DFT results

When Ga2Zn in C2/m, #12 is calculated with r2SCAN, the mean atomic volume is 16.7 Å³ per atom.

We ran HSEsol on TiNb2Al in P42/mmc and found that its theoretical energy gap is 0.00 eV.

We ran CHGNet 0.3.0 (machine-learned potential) on Al4AsS3 in I4/mmm, #139 (+3.6% uniaxial strain parallel to [001]) (remark: without LO-TO splitting) and found that its maximum zone-center phonon frequency (no LO-TO splitting) is 277 cm⁻¹.

When Ge2SnN4 in R3m is calculated with PBEsol (remark: without LO-TO splitting), the maximum zone-center phonon frequency (no LO-TO splitting) is 841 cm⁻¹.

When D022 niobium trialuminide is calculated with rev-vdW-DF2, the mean atomic volume is 16.0 Å³ per atom.

We ran HSEsol on rock-salt ZrN in Fm-3m (-1.2% uniaxial strain along [001]) and found that its mean atomic volume is 11.6 Å³ per atom. Experiment gives unstrained ZrN (Fm-3m) a volume of 11.99 Å³/atom (diffraction).

We ran PBEsol+D3 on ZnTe in P63mc and found that its mean atomic volume is 28.2 Å³ per atom. In the lab, ZnTe (F-43m) shows a volume of 28.08 Å³/atom (diffraction).

We ran HSE06 on La6IrO12 in R-3, #148 (+1.6% uniaxial strain parallel to [0001]) and found that its largest local spin magnetic moment μ_spin is 1.494 Bohr magnetons, its total energy per atom referenced to zero strain is 1.843 meV per atom and its uniaxial normal stress (compression negative) is 2.268 GPa.

We ran PBEsol on Na2LaAgI6 in P-3m1, #164 (remark: doubtful) and found that its directionally averaged hole effective mass (harmonic mean) is 3.174 m0.

We ran r2SCAN+rVV10 on RbMgAsCl6 in P312 and found that its conduction-band effective mass is 1.51 m0.

We ran PBEsol on GaAl3As2PSb in Cm, #8 (remark: without LO-TO splitting) and found that its maximum zone-center phonon frequency (no LO-TO splitting) is 386 cm⁻¹.

We ran PBEsol on Al3AsSb2 in P-3m1, #164 and found that its mean atomic volume is 21.4 Å³ per atom.

When CsNaPH in P3m1, #156 is calculated with WC (remark: without LO-TO splitting), the maximum zone-center phonon frequency (no LO-TO splitting) is 2138 cm⁻¹.

We ran vdW-DF-cx on Cs3AuC4N4 in R3c and found that its mean atomic volume is 23.5 Å³ per atom.

We ran r2SCAN+rVV10 on YNiSi2 in R-3m, #166 and found that its near-Fermi-level density of states (DOS, window half-width ≈ 0.2 eV) is 0.296 states/eV per atom, its ⟨vF⟩ is 6.515 10⁵ m/s, its Drude plasma energy ħω_p averaged over directions is 4.659 eV, its Drude ħω_p (ab-plane component) is 4.819 eV, its intraband plasma energy for polarisation parallel to the c axis is 4.321 eV and its orientation-averaged ρλ product is 15.70 10⁻¹⁶ Ω m².

When Ru2Ni2GeSi in P4mm, #99 is calculated with r2SCAN, the orientation-averaged ρλ product is 18.38 10⁻¹⁶ Ω m², the ρλ perpendicular to the c-axis is 17.52 10⁻¹⁶ Ω m² and the ρλ along the c-axis is 20.37 10⁻¹⁶ Ω m².

We ran PBEsol on La2CuBiS5 in Ima2, #46 (remark: without LO-TO splitting) and found that its maximum zone-center phonon frequency (no LO-TO splitting) is 364 cm⁻¹.

When antiperovskite Mg3NAs (under 10 GPa) is calculated with LAK, the theoretical smallest valence-to-conduction band gap at the same k-point is 2.059 eV.

When WMo2S2Se4 in Cm, #8 (-1.2% uniaxial strain parallel to [010]) is calculated with TASK, the theoretical smallest valence-to-conduction band gap at the same k-point is 1.626 eV.

When Ti2Zn2InGa in P-6m2, #187 is calculated with PET-OMAD-S (machine-learned potential), the E_f is -0.23 eV per atom.

When RbAuS in Cmcm, #63 is calculated with PBEsol, the polycrystalline shear modulus in the Voigt-Reuss-Hill approximation is 7.26 GPa, the E_VRH is 18.81 GPa, the Poisson's ratio from the Hill-averaged bulk and shear moduli is 0.296, the polycrystalline longitudinal sound velocity is 2.055 km s⁻¹ and the polycrystalline transverse sound velocity is 1.107 km s⁻¹.

When MoW3 in Immm (-1% biaxial strain in the (010) plane) is calculated with PET-OMat-S (machine-learned potential) (remark: without LO-TO splitting), the maximum zone-center phonon frequency (no LO-TO splitting) is 253 cm⁻¹.

We ran GLLB-SC on CuCd2GaSe4 in I-4, #82 (biaxially strained by -1.2% in the (110) plane) and found that its theoretical energy gap is 1.00 eV.

When LaGeNO2 in Imma, #74 is calculated with PBEsol (remark: doubtful), the directionally averaged hole effective mass (harmonic mean) is 0.837 m0.

When AuAlS2 in Pccm, #49 is calculated with r2SCAN+D3(BJ) (remark: without LO-TO splitting), the maximum zone-center phonon frequency (no LO-TO splitting) is 518 cm⁻¹.

We ran PBEsol on K2Na2HgAs2 in R-3m, #166 and found that its frequency of the lowest Γ-point optical mode (negative values denote imaginary frequencies) is 34.84 cm⁻¹.

We ran PBEsol on GaB2N2P in I-4m2 (-1.2% biaxial strain in the (001) plane) and found that its frequency of the lowest Γ-point optical mode (negative values denote imaginary frequencies) is 221.9 cm⁻¹, its κl,avg (300 K) is 67.95 W/m-K, its lattice thermal conductivity perpendicular to the c axis at 300 K is 80.71 W/m-K and its average lattice thermal conductivity of the isotopically pure crystal at 300 K is 72.88 W/m-K.

When Pt2P3N in P21 is calculated with MACE-MPA-0 (machine-learned potential), the polycrystalline shear modulus in the Voigt-Reuss-Hill approximation is 62.02 GPa, the E_VRH is 162.6 GPa, the Γ-point frequency of the computational cell's topmost phonon branch is 570.7 cm⁻¹, the alloy formation enthalpy from the Pa-3 parent compounds PtN2 and PtP2 is 102.2 meV per atom, the Poisson's ratio from the Hill-averaged bulk and shear moduli is 0.311 and the polycrystalline longitudinal sound velocity is 4.881 km s⁻¹.

When H2As2ZrO6 in P-3m1 is calculated with r2SCANh, the theoretical energy gap is 5.78 eV.

We ran PBEsol on Au5Si in P-62m, #189 and found that its mean atomic volume is 16.7 Å³ per atom.

We ran PBEsol+DMFT on YScCuNi in F-43m, #216 (cell parameters taken from YScIrNi) and found that its max. long-lived d moment (PM state) is 0.069 Bohr magnetons, its largest unscreened (instantaneous) d-shell local moment is 1.012 Bohr magnetons and its m*/m_band is 1.099.

We ran PBEsol on Sr2CdAsSb in Cmc21, #36 and found that its frequency of the lowest Γ-point optical mode (negative values denote imaginary frequencies) is 49.89 cm⁻¹.